DFT results

Crystal	Symmetry	System	experimental value	Method	Computed energy gap [eV]
PtTe2	P63mc	sheet, 4 layers	PtTe2 (1T monolayer, P-3m1): band gap 0.51 eV (monolayer, film, scanning tunneling spectroscopy)	HISS+SOC	0.00